{"formula": "HZO", "sg": "Pc, no. 7", "case": "uniaxially strained by -0.5% along [100]", "xc": "PBE0@PBE", "calculated smallest direct gap [eV]": 6.497}
{"formula": "GaInS3", "sg": "C2/m, no. 12", "case": "-0.5% (001) biaxial strain", "xc": "PET-OMAD-S (machine-learned potential)", "energy relative to the unstrained cell [meV/atom]": 0.404, "mean in-plane stress, positive in tension [GPa]": -0.623}
{"formula": "HfZrSi2O8", "sg": "C222", "xc": "GGA-PBE", "calculated smallest direct gap [eV]": 3.628}
{"formula": "yttrium monochloride", "sg": "P-3m1, no. 164", "xc": "r²SCAN", "density of states within about 0.2 eV of the Fermi level [states/eV per atom]": 1.344, "mean Fermi velocity [10⁵ m/s]": 2.071}
{"formula": "GeBi3SbSe7", "sg": "P3m1", "xc": "rev-vdW-DF2", "volume [Å³/atom]": 27.4}
{"formula": "PdCoSi2", "sg": "P2_1, no. 4", "xc": "GGA-PBE", "remark": "doubtful: it includes the strain energy of another functional's geometry", "energy of formation [eV/atom]": -0.38}
{"formula": "InScN2", "sg": "R-3m, no. 166", "case": "uniaxially strained by -3% along [0001]", "xc": "GGA-PBE", "hole mass (harmonic mean over directions) [m_e]": 0.596, "energy relative to the unstrained cell [meV/atom]": 11.26, "uniaxial stress, positive in tension [GPa]": -9.511}
{"formula": "orthorhombic BTO", "case": "(100) plane strained biaxially by +2%, remaining dimensions unchanged", "xc": "GGA-PBEsol", "mean distance to the nearest neighbour [Å]": 2.062, "shortest distance from O to its first shell of neighbours [Å]": 1.846, "longest distance from O to its first shell of neighbours [Å]": 1.994}
{"formula": "SiGe3O8", "sg": "Pmm2", "xc": "RPBE", "calculated band gap [eV]": 1.62}
{"formula": "Ti2WHfO8", "sg": "Pm, no. 6", "case": "+1% (001) biaxial strain", "xc": "LAK", "remark": "doubtful", "density of states within about 0.4 eV of the Fermi level [states/eV per atom]": 0.408}
{"formula": "CuNi", "sg": "P-6m2, no. 187", "xc": "BLYP", "remark": "doubtful: it includes the strain energy of another functional's geometry", "energy of formation [eV/atom]": 0.04}
{"formula": "NaLiSe2", "sg": "P-6m2", "xc": "DFT-LDA", "energy relative to the P63/mmc order [meV/atom]": -0.435}
{"formula": "B1 calcium sulphide", "xc": "r²SCAN", "density [g/cm³]": 2.581, "mean distance to the nearest neighbour [Å]": 2.852, "lattice constant a [Å]": 5.705, "mean distance from the Ca site to its 6 nearest neighbours [Å]": 2.852, "lab value": "density 2.59 g/cm³ (oldhamite, cubic), a = 5.69 Å (powder, X-ray diffraction)"}
{"formula": "Ga3Pd5", "sg": "Pbam, no. 55", "xc": "GGA-PBE", "volume [Å³/atom]": 15.0, "lab value": "volume 14.35 Å³/atom (diffraction)"}
{"formula": "Ga2AgAs2", "sg": "Cmmm, no. 65", "xc": "r²SCAN", "density [g/cm³]": 6.768, "mean distance to the nearest neighbour [Å]": 2.672, "lattice constant a [Å]": 3.790, "lattice constant b [Å]": 19.00, "lattice constant c [Å]": 2.707, "mean distance from the Ag site to its 6 nearest neighbours [Å]": 2.704}
{"formula": "AlHf4N3", "sg": "P6_3/mmc, no. 194", "case": "+1% (0001) biaxial strain", "xc": "r²SCAN", "calculated band gap [eV]": 0.00}
{"formula": "tungsten(VI) oxide", "sg": "Cmcm, no. 63", "case": "(010) plane strained biaxially by +2.4%, remaining dimensions unchanged", "xc": "vdW-DF-cx", "energy relative to the unstrained cell [meV/atom]": 21.59, "mean in-plane stress, positive in tension [GPa]": 9.635}
{"formula": "In2GaBP4", "sg": "Pm, no. 6", "xc": "r²SCAN", "remark": "doubtful", "mean electron mass [m_e]": 0.38}
{"formula": "Hg5MgS3Se3", "sg": "P3m1, no. 156", "xc": "PET-MAD-S 1.6 (machine-learned potential)", "elastic constant C44 [GPa]": 12.28, "Poisson's ratio (Hill average)": 0.373, "longitudinal speed of sound in a polycrystal [km/s]": 3.164, "transverse speed of sound in a polycrystal [km/s]": 1.425, "elastic Debye temperature [K]": 158.9}
{"formula": "In2GaAlO6", "sg": "P-6m2", "case": "+2.4% uniaxial strain along [0001], other dimensions held", "xc": "GGA-PBEsol", "remark": "doubtful", "hole mass (harmonic mean over directions) [m_e]": 1.964}
{"formula": "Zr2Ru3N5", "sg": "R-3m, no. 166", "xc": "GGA-PBEsol", "remark": "doubtful: it includes the strain energy of another functional's geometry", "energy of formation [eV/atom]": -0.57}
{"formula": "B20 cobalt monosilicide", "case": "+2% [001] uniaxial strain, lateral dimensions fixed", "xc": "GGA-PBE", "mean distance to the nearest neighbour [Å]": 2.327, "shortest distance from Co to its first shell of neighbours [Å]": 2.327, "longest distance from Co to its first shell of neighbours [Å]": 2.757}
{"formula": "CsCl-type CsF", "sg": "Pm-3m", "xc": "r²SCAN", "shear modulus (Hill average) [GPa]": 12.32, "Young's modulus (Hill average) [GPa]": 32.79, "energy relative to the rocksalt structure [meV/atom]": 71.49, "Poisson's ratio (Hill average)": 0.331, "lab value": "CsF (NaCl structure, Fm-3m): shear modulus 9.61 GPa (polycrystal, 298 K, Voigt-Reuss-Hill average of single-crystal constants, from single-crystal elastic constants), Young's modulus 25.41 GPa (polycrystal, 298 K, Voigt-Reuss-Hill average of single-crystal constants, from single-crystal elastic constants), Poisson's ratio 0.323 (polycrystal, 298 K, Voigt-Reuss-Hill average of single-crystal constants, from single-crystal elastic constants)"}
{"formula": "NbTa2PN2", "sg": "Pm, no. 6", "xc": "vdW-DF-cx", "density of states within about 0.2 eV of the Fermi level [states/eV per atom]": 0.240}